Simulation summary

MgInGaTe4 (I-4)
functional: r2SCAN+rVV10
theoretical band gap: 1.73 eV

AlLi5Cl8 (Cmmm, #65)
functional: GW (G0W0@r2SCAN)
theoretical band gap: 8.72 eV

PbB2Se4 (P2_1/c, #14)
functional: HSE06+D3
theoretical band gap: 1.99 eV

SiI2Br (C2/m, #12)
functional: HSE06
theoretical band gap: 4.00 eV

InBiS3 (P2_1/m, #11)
functional: HSE06
theoretical band gap: 1.96 eV
observed: InBiS3 (Pnma): band gap 1.3 eV (film, 500 nm, optical absorption)

orthorhombic CaCsI3 (Pnma, #62)
functional: HSE06
theoretical band gap: 4.68 eV

TiMg6O8 (Fm-3m, #225)
functional: HSE06
theoretical band gap: 5.47 eV

In2Te (P4/nmm, #129)
functional: HSE06
theoretical band gap: 0.00 eV

BaOCNI (Pnma, #62)
functional: HSE06
theoretical band gap: 5.66 eV

MgS2O7 (P-1, #2)
functional: HSE06
theoretical band gap: 7.87 eV

Ca3GaB3O9 (R-3, #148)
functional: HSE06
theoretical band gap: 6.56 eV

IrYGe (Pnma, #62)
functional: r2SCAN
theoretical band gap: 0.00 eV

δ-Al3FeSi2 (Pbcn, #60)
functional: r2SCAN
theoretical band gap: 0.00 eV

PbNaCsO3 (C2/c, #15)
functional: HSE06
theoretical band gap: 2.49 eV

V3LiO6 (R3, #146)
functional: HSE06
theoretical band gap: 1.19 eV

BiGeSe (C2/m, #12)
functional: HSE06
theoretical band gap: 0.22 eV